Calculated properties

Compound, Space group, System, Theory, Remark, Result, measured
SnK2SeTe, P-1, "neutral Sn on the Se site (Sn_Se), 30-atom cell", hybrid DFT (HSE06), -, calculated max. energy gap near EF 0.828 eV; calculated HOMO-LUMO gap 0.828 eV, -
FeTl2LiF6, Fm-3m, "neutral He interstitial defect (He_i), 30-atom cell", B3LYP, -, calculated max. energy gap near EF 3.730 eV; calculated HOMO-LUMO gap 3.730 eV; cell spin magnetic moment 15 Bohr magnetons; highest spin moment of any atom 4.208 Bohr magnetons, -
HfPtS2Se2, P-3m1, "neutral Pt-on-S antisite, 24-atom cell", GW (G₀W₀@HSE06), -, calculated max. energy gap near EF 1.813 eV; calculated HOMO-LUMO gap 1.813 eV, -
Ga8P3As5, P2, "neutral As interstitial, 32-atom cell", evGW0@r2SCAN, -, calculated max. energy gap near EF 0.498 eV; calculated HOMO-LUMO gap 0.391 eV, -
FeBaTeO6, P312, -, DFT-PBEsol, doubtful, calculated max. energy gap near EF 0.342 eV, -
Al3GaSb4, I-42m, -, DFT (LDA), -, calculated max. energy gap near EF 0.701 eV; calculated HOMO-LUMO gap 0.701 eV, -
chalcopyrite SnZnP2, -, "substitutional Ag impurity at the Sn site (Ag_Sn), 1 in 8", hybrid DFT (HSE06), -, calculated max. energy gap near EF 1.249 eV; calculated HOMO-LUMO gap 0.000 eV, undoped SnZnP2 (I-42d): band gap 1.45 eV (298 K)
BiInTe3, P-1, -, vdW-DF3-opt1, -, calculated max. energy gap near EF 0.237 eV; calculated HOMO-LUMO gap 0.237 eV, -
Sr3AsClBr2, P4/mmm, "substitutional Se impurity at the Br site (Se_Br), 1 in 8", MS0, -, calculated max. energy gap near EF 2.158 eV; calculated HOMO-LUMO gap 0.000 eV, -
Ge2SSe, -, "neutral Se vacancy in a sheet, 32-atom cell", HSE12s, -, calculated max. energy gap near EF 1.114 eV; calculated HOMO-LUMO gap 1.114 eV, -
MgCu2SiS4, Pmn21, "Ti substituting for Cu, 1 in 8", DFT (r2SCAN), -, calculated max. energy gap near EF 1.110 eV; calculated HOMO-LUMO gap 0.320 eV, "undoped MgCu2SiS4 (Pmn21): band gap 3.2 eV (powder, UV/Vis/NIR diffuse reflectance)"
21R-SiC, R3m, "substitutional Pd impurity at the Si site (Pd_Si) (site 7 of 7), 4.76% Pd", hybrid DFT (HSE06), doubtful: this method may have relaxed the cell to another structure than the given one, calculated max. energy gap near EF 0.636 eV; calculated HOMO-LUMO gap 0.636 eV, "undoped SiC (21R, R3m): band gap 2.86 eV (4.2 K, indirect, exciton gap (exciton binding energy not added))"
Ag2GeS3, Cmc2_1, "substitutional Br impurity at the S site (Br_S) (next to 1 Ge), 1 in 24", hybrid DFT (HSE06), "doubtful: a missing or small moment may come from starting with too little spin, or none", calculated max. energy gap near EF 1.042 eV; calculated HOMO-LUMO gap 0.000 eV, "Ag2GeS3 (Cmc21): optical gap 2.04 eV (extrapolated as for an indirect gap, at an unstated temperature, by diffuse reflectance, on a polycrystalline sample)"
Al2InPAs2, P3m1, "substitutional Hg impurity at the Al site (Hg_Al) (site 4 of 4), 1 in 16", hybrid DFT (HSE06), -, calculated max. energy gap near EF 1.588 eV; calculated HOMO-LUMO gap 0.000 eV, -
BaGe7P12, R-3, "substitutional Al impurity at the Ge site (Al_Ge) (6-fold site), 1 in 14", mBEEF, -, calculated max. energy gap near EF 1.469 eV; calculated HOMO-LUMO gap 0.000 eV, "undoped BaGe7P12 (R-3): band gap 1.6 eV (powder, diffuse reflectance)"
NbLi2O3, C2/m, "substitutional Zn impurity at the Li site (Zn_Li) (site 3 of 3), 1 in 12", hybrid DFT (HSE06), -, calculated max. energy gap near EF 2.322 eV; calculated HOMO-LUMO gap 0.888 eV; cell spin magnetic moment 1 Bohr magnetons; highest spin moment of any atom 0.393 Bohr magnetons, -
AuCsI4O12, C2, -, MN15-L, -, calculated max. energy gap near EF 2.902 eV; calculated HOMO-LUMO gap 2.902 eV, band gap 2.6 eV
AlGa5P5Sb, Pmm2, "substitutional Te impurity at the P site (Te_P) (site 2 of 5), 1 in 20", hybrid DFT (HSE06), -, calculated max. energy gap near EF 1.233 eV; calculated HOMO-LUMO gap 0.000 eV, -
SrAsH, R3m, "neutral As vacancy, 36-atom cell", hybrid DFT (HSE06), -, calculated max. energy gap near EF 1.464 eV; calculated HOMO-LUMO gap 0.000 eV, -
hexagonal TiZnO3, -, "substitutional vanadium impurity at the Zn site, 25% V", vdW-DF-cx, -, calculated max. energy gap near EF 2.530 eV; calculated HOMO-LUMO gap 0.254 eV, undoped TiZnO3 (R-3): band gap 3.06 eV
Ta2Ca2O7, C2/m, "substitutional Hf impurity at the Ta site (Hf_Ta), 1 in 6", DFT (LDA), -, calculated max. energy gap near EF 4.414 eV; calculated HOMO-LUMO gap 0.000 eV, -
Al2Ca2O5, Ima2, "substitutional Na impurity at the Al site (Na_Al) (4-fold site), 1 in 8", ωB97X, "doubtful: the moment doesn't fit the electron count, so bands are partly filled on this k-mesh", calculated max. energy gap near EF 3.648 eV; calculated HOMO-LUMO gap 0.000 eV; cell spin magnetic moment 1.5 Bohr magnetons; highest spin moment of any atom 0.568 Bohr magnetons, -
K3PtH5, P4/mbm, "Li substituting for Pt, 1 in 4", AM05, -, calculated max. energy gap near EF 2.107 eV; calculated HOMO-LUMO gap 0.454 eV, -
Zn2Cd3S4Te, C2, -, DFT-PBEsol, -, calculated max. energy gap near EF 0.351 eV; calculated HOMO-LUMO gap 0.351 eV, -
Cu2CaO2, I4_1/amd, "substitutional Co impurity at the Cu site (Co_Cu), 25% Co", LDA+U, -, calculated max. energy gap near EF 1.221 eV; calculated HOMO-LUMO gap 1.221 eV, -
W2S3Se, P1, "substitutional Te impurity at the S site (Te_S) (site 2 of 3), 1 in 18", HSE06+D3(BJ), -, calculated max. energy gap near EF 1.313 eV; calculated HOMO-LUMO gap 1.313 eV, -
Mg4NiO5, C2/m, -, hybrid DFT (HSE06), -, calculated max. energy gap near EF 5.213 eV; calculated HOMO-LUMO gap 5.213 eV; highest spin moment of any atom 1.697 Bohr magnetons, -
Ac2SH4, R-3m, -, TM, -, calculated max. energy gap near EF 2.788 eV; calculated HOMO-LUMO gap 2.788 eV, -
kesterite ZnCu2GeS4, -, "substitutional Mn impurity at the Cu site (Mn_Cu) (site 1 of 2), 1 in 8", SCAN+rVV10, "doubtful: the moment doesn't fit the electron count, so bands are partly filled on this k-mesh", calculated max. energy gap near EF 0.652 eV; calculated HOMO-LUMO gap 0.000 eV, "undoped ZnCu2GeS4 (I-4): band gap 2.11 eV (10 K, optical transmission)"
BaMgTe2O7, Ama2, -, MS0, -, calculated max. energy gap near EF 2.660 eV; calculated HOMO-LUMO gap 2.660 eV, -
CoLi6O4, P4_2/nmc, "substitutional As impurity at the O site (As_O), 1 in 16", DFT (r2SCAN), -, calculated max. energy gap near EF 0.665 eV; calculated HOMO-LUMO gap 0.434 eV, -
Al2Ga4AsSb5, P1, -, hybrid DFT (HSE06), -, calculated max. energy gap near EF 0.602 eV; calculated HOMO-LUMO gap 0.602 eV, -